Simulation summary

## Ba2PbTiO6 (space group P4/mmm), at a pressure of 8 GPa
HSEsol results
calculated band-gap energy: 1.68 eV

## demicheleite-(I) (BiSI) (space group Pnma)
HSE06@PBE results
calculated band-gap energy: 2.62 eV
lab value: band gap 1.59 eV

## Al3GaN4 (space group Pm-3m), at 12 GPa
GW (G0W0 from PBE) results
calculated band-gap energy: 3.77 eV
lab value: Al3GaN4 (alloy, P63mc): band gap 5.2 eV (film, doped, 295 K, photoluminescence)

## InGaSbN3 (space group I4mm)
r²SCAN results
calculated band-gap energy: 0.00 eV

## orthorhombic BaTiO3
PBE results
calculated band-gap energy: 2.23 eV
lab value: BaTiO3 (tetragonal, P4mm): band gap 3.2 eV (approximate)

## In4GaAlP6 (space group Cm)
HSE06@PBE results
calculated band-gap energy: 1.79 eV

## V6PN2 (space group P-31m), [11-20]–[1-100] shear strain: +6.75%
revTPSS results
calculated band-gap energy: 0.00 eV

## Ga3AlN4 (space group P3m1)
HSE06@PBE results
calculated band-gap energy: 3.39 eV
lab value: Al0.25Ga0.75N (alloy): optical gap 4.2 eV (film, nanostructure, 10 K, approximate absorption edge, waveguide layer in GaN quantum dot heterostructure, photoluminescence excitation)

## Y2Ni8GaAl (space group Cmmm)
PBEsol results
calculated band-gap energy: 0.00 eV

## AuAg9In2 (space group Cmmm), +1.6% uniaxial deformation along [100]
PBEsol results
calculated band-gap energy: 0.00 eV

## O3-NaCoO2 (space group R-3m), +2.4% uniaxial strain along [1-100]
HSE06 results
calculated band-gap energy: 3.93 eV

## MgTi11Si8 (space group P4/m), +1.6% biaxial strain in the (001) plane, other dimensions held
PBE results
calculated band-gap energy: 0.00 eV

## LiSe2O2Cl (space group Imm2)
r²SCAN+D3(BJ) results
calculated band-gap energy: 0.89 eV

## Ga6P2AsSb3 (space group Pmm2)
RPBE results
calculated band-gap energy: 0.26 eV

## MoSSe, nanosheet, -1% in-plane biaxial strain
HSE06@PBE results
calculated band-gap energy: 2.26 eV

## TaMoSe4 (space group P-6m2), +2.4% (0001) biaxial strain, out-of-plane dimension fixed
LDA results
calculated band-gap energy: 0.00 eV